Computed values

At the Stillinger-Weber (force field) level, trigonal Hg2SSe in P3m1, no. 156 (-1.5% isotropic strain within the (0001) plane) (remark: without LO-TO splitting) shows a maximum zone-center phonon frequency (no LO-TO splitting) of 343 cm⁻¹. According to PBE, HfTiSi2O8 in I-4m2 (remark: without LO-TO splitting) has a maximum zone-center phonon frequency (no LO-TO splitting) of 1024 cm⁻¹. At the PET-OMat-S (machine-learned potential) level, tetragonal CuRhO2 in I41/amd, no. 141 (remark: without LO-TO splitting) shows a maximum zone-center phonon frequency (no LO-TO splitting) of 469 cm⁻¹. According to rVV10, hexagonal SnWS4 in P-6m2, no. 187 (remark: without LO-TO splitting) has a maximum zone-center phonon frequency (no LO-TO splitting) of 387 cm⁻¹. At the PBEsol level, a nanosheet of bismuth sulfobromide (remark: without LO-TO splitting) shows a maximum zone-center phonon frequency (no LO-TO splitting) of 239 cm⁻¹. According to CHGNet 0.3.0 (machine-learned potential), hexagonal yttrium oxide in P-3m1, no. 164 (+1% isotropic strain within the (10-10) plane) (remark: without LO-TO splitting) has a maximum zone-center phonon frequency (no LO-TO splitting) of 474 cm⁻¹. As measured, unstrained Y2O3 (Ia-3) has a highest zone-centre phonon of 592 cm⁻¹ (powder, Raman). At the revPBE+D3(BJ) level, α-SnO in P4/nmm (+0.8% biaxial strain in the (001) plane) (remark: without LO-TO splitting) shows a maximum zone-center phonon frequency (no LO-TO splitting) of 515 cm⁻¹. According to CHGNet 0.3.0 (machine-learned potential), tetragonal WNi in P4/mmm, no. 123 (+0.8% isotropic strain within the (001) plane) (remark: without LO-TO splitting) has a maximum zone-center phonon frequency (no LO-TO splitting) of 207 cm⁻¹.